{"formula": "Al3 As2 Ga2 P3", "sg": "Cm, #8", "xc": "LDA", "volume per atom [Å^3/atom]": 21.0}
{"formula": "Al2 Co1 Ru1", "sg": "Fm-3m, #225", "xc": "PET-OMat-S (machine-learned potential)", "volume per atom [Å^3/atom]": 12.6}
{"formula": "Zr3NbC4", "sg": "R-3m", "xc": "PBE", "volume per atom [Å^3/atom]": 12.6}
{"formula": "Mo3 S4 Te2", "sg": "Cm, #8", "xc": "PBE+D3(BJ)", "volume per atom [Å^3/atom]": 19.4}
{"formula": "Zr2Ti2GaAl3", "sg": "P2/m", "xc": "r2SCAN", "volume per atom [Å^3/atom]": 17.6}
{"formula": "4H-metallic silver", "sg": "P63/mmc, #194", "xc": "LDA", "volume per atom [Å^3/atom]": 16.0, "observed": "volume = 18.04 Å³/atom (diffraction)"}
{"formula": "Na4SnS4", "sg": "P-421c", "xc": "PBE", "volume per atom [Å^3/atom]": 24.5}
{"formula": "C1 Ge2 Sn3", "sg": "P3m1, #156", "xc": "PBEsol", "volume per atom [Å^3/atom]": 24.1}
{"formula": "La4TeS3O4", "sg": "Cm", "xc": "PBE", "volume per atom [Å^3/atom]": 20.7}
{"formula": "Ir (iridium)", "xc": "rSCAN", "volume per atom [Å^3/atom]": 14.2, "observed": "volume = 14.15 Å³/atom (diffraction)"}
{"formula": "O4 Ti1 V1", "sg": "Cmmm, #65", "xc": "PBE", "volume per atom [Å^3/atom]": 10.4}
{"formula": "C3 N1 Nb2 Ti2", "sg": "I4/mmm, #139", "xc": "PBEsol", "volume per atom [Å^3/atom]": 10.4}